At the PBEsol+DMFT level, rock salt TiC (space group Fm-3m, No. 225) shows a largest lasting moment of a d shell in the paramagnet of 0.051 μB, a largest instantaneous moment of a d shell of 1.485 μB and a mass enhancement of the quasiparticles of 1.036. According to r²SCAN, rhombohedral SrCaO2 (space group R-3m, No. 166) (biaxially strained by -3% in the (11-20) plane) has a lowest optical phonon at the zone centre (negative if imaginary) of 148.6 cm⁻¹, a mean lattice thermal conductivity at 300 K of 11.53 W/(m K), a lattice thermal conductivity across the c axis at 300 K of 11.72 W/(m K), a lattice thermal conductivity along the c axis at 300 K of 11.14 W/(m K) and a mean lattice thermal conductivity at 300 K with a single isotope of each element of 11.64 W/(m K). According to r²SCAN+rVV10, tetragonal Ni2ZnGe (space group P4/mmm, No. 123) has a formation energy of -0.2 eV per atom. At the r²SCAN level, tetragonal Ti8Mo2NiPt (space group I4/mmm, No. 139) (biaxially strained by +1.5% in the (100) plane) shows a volume of 16 Å³ per atom. According to r²SCAN+D3(BJ), orthorhombic InAlTe3 (space group Cmc21, No. 36) (remark: without LO-TO splitting) has a highest zone-center phonon of 344 cm⁻¹. According to HSE06, hexagonal ScMnPb (space group P63/mmc, No. 194) has a magnetic moment of 1.5 μB per atom. According to r²SCAN, rhombohedral MgCd2ZnSe4 (space group R3m, No. 160) has an electron effective mass of 0.13 electron masses. According to SevenNet-0 (machine-learned potential), tetragonal BaZn2GaSn (space group I4mm, No. 107) (remark: doubtful: it relaxed to a cell whose proportions differ from the given one's by over 8%) has a bulk modulus of 37 GPa. According to PET-OMat-S (machine-learned potential), cubic ZrRuNiAl (space group F-43m, No. 216) has a volume of 15 Å³ per atom. According to RPA@r²SCAN, NiAs-type MgSe has a formation energy of -1.5 eV per atom. Experiment gives MgSe (phase not stated) a formation enthalpy of -272.9 kJ/mol. According to HSE06, rhombohedral GaAlO3 (space group R32, No. 155) has a theoretical band gap of 6.0 eV. Experimentally, GaAlO3 (alloy, R-3c) has a band gap of 6.45 eV (film, XPS energy-loss onset). According to rMGGAC, wurtzite MgTe (space group P63mc) (+0.75% biaxial strain in the (0001) plane) has a theoretical smallest direct gap of 4.035 eV. Experiment gives unstrained MgTe (β, wurtzite, P63mc) a band gap of 3.49 eV (direct). According to r²SCAN+rVV10, tetragonal AgZnVO4 (space group I-4, No. 82) has a formation energy of -1.8 eV per atom. At the PBEsol level, tetragonal Hf3ZrSn2 (space group P-4m2, No. 115) ((001) in-plane biaxial strain of -1.5%, no out-of-plane cell relaxation) shows a lowest optical phonon at the zone centre (negative if imaginary) of 64.69 cm⁻¹. At the r²SCAN level, Ba4Y3LuO10 (space group Cm) shows a static dielectric constant of 17. At the HSE06 level, Ge2N2O (space group Imm2) (-0.8% biaxial strain in the (001) plane) shows a theoretical smallest direct gap of 4.789 eV.